Computed values

| crystal | symmetry | case | functional | remark | result | measured |
|---|---|---|---|---|---|---|
| monoclinic Nb25Sr4O40 | P2/m, monoclinic | - | r2SCAN meta-GGA | - | formation energy per atom -2.67 eV per atom | - |
| 4H-elemental silver | P6_3/mmc, hexagonal | - | r2SCAN meta-GGA | - | cell volume per atom 17.3 Å³/atom | volume = 18.04 Å³/atom (diffraction) |
| hexagonal GaBa3N3 | P6_3/m, hexagonal | - | r²SCAN, of the electrons alone, at long wavelengths | - | linear birefringence 0.549; index of refraction 2.610 | - |
| orthorhombic TiScN | Pmc2_1, orthorhombic | - | r2SCAN meta-GGA | - | formation energy per atom -1.29 eV per atom | - |
| Ba4SnSb | I4mm | - | r²SCAN+rVV10, from the optical spectrum | - | intraband plasma energy ħω_p 1.58 eV | - |
| Pt2Dy2O7 pyrochlore | - | - | HSE06, on the structure from PBE0, of the electrons alone, at long wavelengths | - | HSE06 refractive index 2.384; HSE06 birefringence 0.000 | - |
| tetragonal TlSc | P4/mmm, tetragonal | - | r2SCAN meta-GGA | - | square root of the Fermi-surface average of v_F² 5.48 10⁵ m/s; plasma frequency along the a axis 4.75 eV; plasma frequency ωp along b 4.75 eV; ωp,c 3.90 eV | - |
| monoclinic V3LaO9 | P2_1/m, monoclinic | - | the Bethe-Salpeter equation for an X-ray absorption spectrum (on r²SCAN's bands) | at one of O's 6 sites | X-ray absorption cross section at the first maximum of the oxygen K edge from the Bethe–Salpeter equation 1.96 Mb | - |
| tetragonal PdHfMg | P4/nmm, tetragonal | - | r2SCAN meta-GGA | - | width of the energy window where the principal components of Re ε differ in sign 0.00 eV; chroma in the L*a*b* color space 3; L* colour parameter 79; color coordinate a* -2; b* color value (+ yellow, − blue) -3; smallest principal plasma frequency ħω_p 4.36 eV | - |
| rhombohedral BiHgAs | R3m, rhombohedral | - | HSE06, intrinsic part, bands filled at 300 K | - | σSH (HSE06) 46 ħ/e S/cm; unconventional spin Hall conductivity (HSE06, spin polarisation along the spin flow) 53 ħ/e S/cm | - |
| monoclinic RuNi3Si4 | Pm, monoclinic | - | r2SCAN meta-GGA | - | minimum over directions of the r2SCAN phonon-limited resistivity ρ at 300 K 13.64 μΩ·cm | - |
| FeCoGa | P-3m1 | - | r2SCAN meta-GGA | - | shear modulus 48 GPa; E-modulus 131 GPa | - |
| La2Ge2Se | R-3m | (01-12) surface | r²SCAN+D4 | - | γ_surf 0.70 J/m^2 | - |
| GeSb2O5 | Cmc21 | - | HSE06 hybrid DFT | - | net spin moment 0.00 μB per atom | - |
| rhombohedral AlGaSb2 | R3m, rhombohedral | - | HSEsol | - | static dielectric constant κ 13.0 | - |
| monoclinic zinc diarsenide | - | - | r²SCAN+rVV10 | - | formation energy per atom -0.20 eV per atom | formation enthalpy = -10 kcal/mol (298 K) |
| tetragonal AlIn4Zr5 (121) surface | P4/m, tetragonal | - | r2SCAN meta-GGA | - | work function Φ 4.14 eV | - |
| monoclinic NbMgSmCaO6 | Pc, monoclinic | - | r2SCAN meta-GGA | - | mass density 5.59 g cm⁻³; formation energy ΔEcp relative to the most competing phases -6 meV/atom | - |
| tetragonal In2Ba3O5Cl2 | I4/mmm, tetragonal | - | HSE06 hybrid DFT | - | theoretical Eg 3.01 eV | - |
| tetragonal V3B2 | P4/mbm, tetragonal | - | time-dependent LDA | - | main EELS peak energy (TDDFT) 23.8 eV | - |
| rhombohedral Al2Zn3Se6 | R3, rhombohedral | - | r²SCAN+rVV10 | - | formation energy per atom -0.90 eV per atom | - |
| SrFe(PO4)F2 | P21/c | - | r²SCAN+U | - | maximum on-site magnetic moment 4.06 μB; volume magnetization μ0M 0.00 T; energy of the lowest non-ferromagnetic order relative to the ferromagnetic state -28 meV per magnetic atom | - |
| hexagonal Rh2CrTiB2 | P-62m, hexagonal | - | r²SCAN, with independent particles | - | Im(ñ) of the film at 365 nm 3.26; optical constant n of the film at a wavelength of 365 nm 2.95 | - |
| hexagonal Ga3InSe4 | P6_3mc, hexagonal | - | r2SCAN meta-GGA | - | formation energy per atom -0.67 eV per atom | - |
| rhombohedral V3C2 | R-3m, rhombohedral | - | r2SCAN meta-GGA | - | shear modulus 156 GPa; E-modulus 388 GPa | - |
| monoclinic Sn3Ca2O8 | C2/m, monoclinic | - | r²SCANh | without LO-TO splitting | ω_max(Γ) 643 cm^-1 | - |
| tetragonal hafnium orthosilicate | I4_1/amd, tetragonal | - | PBEsol, of the electrons alone, at long wavelengths | - | index of refraction 1.999; linear birefringence 0.058 | - |
| O3-ScNaO2 | R-3m, rhombohedral | - | r2SCAN meta-GGA | - | formation energy per atom -3.13 eV per atom | - |
| Al2GeO4(OH)2 | C2/c | - | Boltzmann equation in r²SCAN | - | average phonon linewidth-to-frequency ratio at 300 K from the Boltzmann transport equation with r2SCAN 38.34 % | - |
| gamma-germanium monotelluride | - | - | r²SCAN+rVV10 | - | mass density 6.22 g cm⁻³; formation energy ΔEcp relative to the most competing phases 42 meV/atom; cohesive energy Ec 3.31 eV per atom | GeTe (R3m): density = 6.14 g/cm³, cohesive energy = 589 kJ/mol, or 3.05 eV per atom (heats of formation) |
| cubic Dy4AsS3 | Pm-3m, cubic | - | linear response in r²SCAN | - | total EPC strength 0.50 | - |
| cubic W3V | Fm-3m, cubic | - | r2SCAN meta-GGA | - | shear modulus 125 GPa; E-modulus 329 GPa | - |